We ran r²SCANh on GaAs (space group P4<sub>2</sub>/mnm) and found that its theoretical E<sub>g</sub>^dir is 1.509 eV. In the lab, GaAs (sphalerite, F-43m) shows a band gap of 1.42 eV (298 K).
We ran M06-SX on AgCsPo (space group P4/nmm) and found that its theoretical E<sub>g</sub>^dir is 0.910 eV.
When wolframite-type WMgO<sub>4</sub> (space group P2/c) ((001)-plane biaxial strain: -1%) is calculated with optB88-vdW, the theoretical E<sub>g</sub>^dir is 3.641 eV. When unstrained WMgO4 (wolframite, monoclinic, P2/c) is measured, the band gap is 4.06 eV.
When two-layer pseudowollastonite (CaSiO3) (space group C2/c) (+2% biaxial strain in the (001) plane) is calculated with evGW0@r²SCAN, the theoretical E<sub>g</sub>^dir is 7.596 eV.
When GaBP<sub>2</sub> (space group R3m) ((0001)-plane biaxial strain: +1%) is calculated with DFT (r2SCAN), the theoretical E<sub>g</sub>^dir is 1.434 eV.
When Mg2Pb4S3Se3 (space group Cm) is calculated with GW (G₀W₀@r²SCAN), the theoretical E<sub>g</sub>^dir is 1.116 eV.
We ran RS-DDH on CdSrS<sub>2</sub>O<sub>8</sub> (space group P-3m1) and found that its theoretical E<sub>g</sub>^dir is 8.246 eV.
We ran DFT-PBEsol on Al<sub>3</sub>PSb<sub>2</sub> (space group I-4m2) ((001)-plane biaxial strain: -3%) and found that its theoretical E<sub>g</sub>^dir is 0.720 eV.
We ran hybrid DFT (HSE06) on Al<sub>3</sub>InN<sub>3</sub>P (space group Pm) and found that its theoretical E<sub>g</sub>^dir is 0.723 eV.
When Hg<sub>3</sub>ZnS<sub>3</sub>Te (space group Pmn2<sub>1</sub>) is calculated with HSEsol, the theoretical E<sub>g</sub>^dir is 0.780 eV and the directionally averaged hole effective mass (harmonic mean) is 0.209 mₑ.
When ordered Mg<sub>0.5</sub>Zn<sub>0.5</sub>S (space group P-4m2) ((001)-plane biaxial strain: +2%) is calculated with hybrid DFT (HSE06), the theoretical E<sub>g</sub>^dir is 3.537 eV.
When GaIn<sub>4</sub>P<sub>3</sub>As<sub>2</sub> (space group Imm2) (lattice parameters set to In<sub>4</sub>GaP<sub>3</sub>Sb<sub>2</sub> values) is calculated with HISS, the theoretical E<sub>g</sub>^dir is 0.712 eV.
When AlGa3S6 (space group P1) is calculated with hybrid DFT (HSE06), the theoretical E<sub>g</sub>^dir is 3.091 eV.
We ran DFT (LDA) on K2MgZnSTe2 (space group Cm) and found that its theoretical E<sub>g</sub>^dir is 2.066 eV.
When AuRbO<sub>2</sub> (space group C2/m) (lattice parameters set to KAuO<sub>2</sub> values) is calculated with DFT (r2SCAN), the theoretical E<sub>g</sub>^dir is 1.973 eV.
We ran HSE03 on ordered MgS<sub>0.5</sub>Se<sub>0.5</sub> (space group R-3m) and found that its theoretical E<sub>g</sub>^dir is 3.477 eV.
We ran HSE06+D3 on AgC2N3 (space group Cmcm) and found that its theoretical E<sub>g</sub>^dir is 4.756 eV.
We ran hybrid DFT (HSE06) on TaAlBa<sub>2</sub>O<sub>6</sub> (space group Fm-3m) and found that its theoretical E<sub>g</sub>^dir is 5.192 eV.
When Al<sub>2</sub>SrTe<sub>4</sub> (space group I422) is calculated with hybrid DFT (HSE06), the theoretical E<sub>g</sub>^dir is 2.335 eV.
When ZnSn<sub>2</sub>MgSe<sub>4</sub> (space group P-42m) is calculated with DFT (r2SCAN), the theoretical E<sub>g</sub>^dir is 1.060 eV.
We ran SOGGA11-X on ZnPbSn2P3Sb (space group P1) (+1% biaxial strain in the (100) plane, other dimensions held) and found that its theoretical E<sub>g</sub>^dir is 2.506 eV.
We ran r²SCAN+D4 on ClF (space group P2<sub>1</sub>/c) (under 1.5 GPa pressure) and found that its theoretical E<sub>g</sub>^dir is 2.706 eV.
We ran hybrid DFT (HSE06) on ordered In<sub>0.5</sub>Al<sub>0.5</sub>P (space group R3m) ((11-20)-plane biaxial strain: +1%) and found that its theoretical E<sub>g</sub>^dir is 2.089 eV. In experiments on In0.5Al0.5P (alloy, F-43m), the smallest direct gap is 2.69 eV (film, 5 K).
We ran HSE12s on NaLuSe2 (space group R-3m) and found that its theoretical E<sub>g</sub>^dir is 3.991 eV.